{"compound": "PtTiCuAl", "space_group": "P42/mmc, No. 131", "method": "DFT-PBEsol", "density of states N(E) averaged over approximately EF ± 0.2 eV [states/eV per atom]": 0.583, "DOS spin polarization near EF [%]": 46.21, "Hill-averaged shear modulus GH [GPa]": 52.39, "Hill-averaged Young's modulus [GPa]": 142.8, "C11 [GPa]": 295.0, "C12 [GPa]": 79.87}
{"compound": "Sr2AuO4", "space_group": "I4/mmm, No. 139", "method": "DFT (LDA)", "density of states N(E) averaged over approximately EF ± 0.2 eV [states/eV per atom]": 0.080, "Hill-averaged shear modulus GH [GPa]": 62.62, "Hill-averaged Young's modulus [GPa]": 163.0, "C11 [GPa]": 265.1, "C12 [GPa]": 65.82, "C13 [GPa]": 68.94}
{"compound": "Cu6InSn", "space_group": "P-6m2, No. 187", "system": "on the lattice of Ni6InSn", "method": "DFT-PBEsol", "density of states N(E) averaged over approximately EF ± 0.2 eV [states/eV per atom]": 0.282}
{"compound": "In4SSeTe4", "space_group": "Pm, No. 6", "system": "on the lattice of Sb4SSeTe4", "method": "rVV10", "density of states N(E) averaged over approximately EF ± 0.2 eV [states/eV per atom]": 0.203}
{"compound": "Nb2RuNi", "space_group": "P4/mmm, No. 123", "method": "HISS", "density of states N(E) averaged over approximately EF ± 0.2 eV [states/eV per atom]": 0.670, "mean Fermi speed [10⁵ m/s]": 6.092}
{"compound": "HfAu4Ga", "space_group": "Cmmm, No. 65", "method": "PBEsol+SOC", "density of states N(E) averaged over approximately EF ± 0.2 eV [states/eV per atom]": 0.240}
{"compound": "Sr2AgSi", "space_group": "Amm2, No. 38", "method": "vdW-DF3-opt1", "density of states N(E) averaged over approximately EF ± 0.2 eV [states/eV per atom]": 0.611, "mean Fermi speed [10⁵ m/s]": 3.284}
{"compound": "InGa3AsSb3", "space_group": "Cm, No. 8", "system": "at 1.5 GPa", "method": "DFT-PBEsol", "density of states N(E) averaged over approximately EF ± 0.2 eV [states/eV per atom]": 0.382}
{"compound": "PdSi", "space_group": "P4/nmm, No. 129", "method": "DFT-r2SCAN", "density of states N(E) averaged over approximately EF ± 0.2 eV [states/eV per atom]": 0.228, "mean Fermi speed [10⁵ m/s]": 7.445}
{"compound": "ZrCdIn2", "space_group": "P4/mmm, No. 123", "method": "DFT-HSE06", "density of states N(E) averaged over approximately EF ± 0.2 eV [states/eV per atom]": 0.262, "Hill-averaged shear modulus GH [GPa]": 48.72, "Hill-averaged Young's modulus [GPa]": 123.2, "C11 [GPa]": 147.5, "C12 [GPa]": 53.98, "C13 [GPa]": 55.74}
{"compound": "W3Rh5", "space_group": "Amm2", "method": "DFT-HSE06", "remark": "doubtful: the average over energy may be far from the value at the Fermi level itself, and can even change the other way", "density of states N(E) averaged over approximately EF ± 0.2 eV [states/eV per atom]": 0.584}
{"compound": "ScZr3Sn2", "space_group": "P-4m2, No. 115", "method": "vdW-DF-C09", "density of states N(E) averaged over approximately EF ± 0.2 eV [states/eV per atom]": 0.904}
{"compound": "Sc2ZrTe4", "space_group": "Cmmm", "method": "DFT-r2SCAN", "density of states N(E) averaged over approximately EF ± 0.2 eV [states/eV per atom]": 0.639}
{"compound": "CdSn2Se2Te", "space_group": "P3m1, No. 156", "method": "rev-vdW-DF2", "density of states N(E) averaged over approximately EF ± 0.2 eV [states/eV per atom]": 0.033}
{"compound": "Ta2Se", "space_group": "P4/nmm, No. 129", "system": "-2.4% uniaxial strain along [110], other dimensions held", "method": "HSE06+D3(BJ)", "density of states N(E) averaged over approximately EF ± 0.2 eV [states/eV per atom]": 0.377, "elastic strain energy [meV atom⁻¹]": 12.58, "uniaxial stress (tension positive) [GPa]": -10.26}
{"compound": "Si7C", "space_group": "Cm, No. 8", "method": "vdW-DF3-opt2", "density of states N(E) averaged over approximately EF ± 0.2 eV [states/eV per atom]": 0.097}
{"compound": "Sc2NbZn", "space_group": "P4/mmm, No. 123", "system": "-3.6% biaxial strain in the (100) plane, other dimensions held", "method": "DFT-HSE06", "density of states N(E) averaged over approximately EF ± 0.2 eV [states/eV per atom]": 0.584, "mean Fermi speed [10⁵ m/s]": 4.124, "elastic strain energy [meV atom⁻¹]": 35.07, "average in-plane stress (tensile positive) [GPa]": -8.642}
{"compound": "V3Pd", "space_group": "Cmmm", "method": "DFT (LDA)", "density of states N(E) averaged over approximately EF ± 0.2 eV [states/eV per atom]": 1.112, "mean Fermi speed [10⁵ m/s]": 2.924}
{"compound": "PtNi3Ge2Si2", "space_group": "Amm2, No. 38", "method": "LAK", "density of states N(E) averaged over approximately EF ± 0.2 eV [states/eV per atom]": 0.268}
{"compound": "PtInF6", "space_group": "C2/m, No. 12", "method": "optB88-vdW", "remark": "doubtful: the average over energy may be far from the value at the Fermi level itself, and can even change the other way", "density of states N(E) averaged over approximately EF ± 0.2 eV [states/eV per atom]": 0.557}
{"compound": "Mo6CuAl", "space_group": "Pm-3, No. 200", "method": "vdW-DF-cx", "remark": "doubtful", "density of states N(E) averaged over approximately EF ± 0.2 eV [states/eV per atom]": 0.626}
{"compound": "MnRh2Ga", "space_group": "Fm-3m, No. 225", "system": "+1.5% uniaxial strain along [001], other dimensions held", "method": "BEEF-vdW", "density of states N(E) averaged over approximately EF ± 0.2 eV [states/eV per atom]": 0.706, "mean Fermi speed [10⁵ m/s]": 2.392, "DOS spin polarization near EF [%]": 71.77, "largest on-site spin moment [Bohr magnetons]": 3.594, "elastic strain energy [meV atom⁻¹]": 2.246, "uniaxial stress (tension positive) [GPa]": 3.454}
{"compound": "LaGaAl3", "space_group": "I4mm", "method": "r2SCAN+SOC", "density of states N(E) averaged over approximately EF ± 0.2 eV [states/eV per atom]": 0.482}
{"compound": "TaAgPtNi", "space_group": "I-4m2", "method": "DFT-HSE06", "density of states N(E) averaged over approximately EF ± 0.2 eV [states/eV per atom]": 0.676, "mean Fermi speed [10⁵ m/s]": 2.863}
{"compound": "Ru2CoAl3", "space_group": "P-3m1, No. 164", "method": "DFT-HSE06", "density of states N(E) averaged over approximately EF ± 0.2 eV [states/eV per atom]": 0.297}
{"compound": "HfZr3N4", "space_group": "Pmmm, No. 47", "method": "DFT-r2SCAN", "density of states N(E) averaged over approximately EF ± 0.2 eV [states/eV per atom]": 0.310, "Hill-averaged shear modulus GH [GPa]": 163.5, "Hill-averaged Young's modulus [GPa]": 407.8, "Voigt-Reuss-Hill Poisson ratio ν_VRH": 0.247, "longitudinal sound velocity vl (polycrystalline) [km/s]": 7.420, "transverse wave speed cT in a polycrystalline solid [km/s]": 4.300}
{"compound": "AgAl7", "space_group": "P2/m", "method": "optB88-vdW", "density of states N(E) averaged over approximately EF ± 0.2 eV [states/eV per atom]": 0.396}
{"compound": "Ta5Cr", "space_group": "C2/m, No. 12", "system": "-2% uniaxial strain along [001]", "method": "r2SCAN+rVV10", "density of states N(E) averaged over approximately EF ± 0.2 eV [states/eV per atom]": 1.148, "elastic strain energy [meV atom⁻¹]": 4.111, "uniaxial stress (tension positive) [GPa]": -3.830}
{"compound": "Ru2Ni", "space_group": "P-3m1", "method": "DFT-HSE06", "density of states N(E) averaged over approximately EF ± 0.2 eV [states/eV per atom]": 0.940, "mean Fermi speed [10⁵ m/s]": 5.206}
{"compound": "Mg4CuGa", "space_group": "I422, No. 97", "system": "+1.5% biaxial strain in the (100) plane", "method": "DFT-PBEsol", "density of states N(E) averaged over approximately EF ± 0.2 eV [states/eV per atom]": 0.364, "average in-plane stress (tensile positive) [GPa]": 0.667}
{"compound": "rock-salt TaC", "system": "+0.75% shear strain between [001] and [110]", "method": "DFT-PBEsol", "density of states N(E) averaged over approximately EF ± 0.2 eV [states/eV per atom]": 0.310, "mean Fermi speed [10⁵ m/s]": 9.550, "isotropically averaged Drude plasma energy [eV]": 8.312, "orientationally averaged ρλ figure of merit [10⁻¹⁶ Ω m²]": 6.929, "elastic strain energy [meV atom⁻¹]": 0.379, "shearing stress [GPa]": 1.483, "measured": "unstrained TaC (Fm-3m): plasma energy 7.9 eV (fit to optical phase data)"}
{"compound": "Au2Ge2BiSb", "space_group": "Pm, No. 6", "system": "+1% uniaxial strain along [001], other dimensions held", "method": "DFT-r2SCAN", "density of states N(E) averaged over approximately EF ± 0.2 eV [states/eV per atom]": 0.439}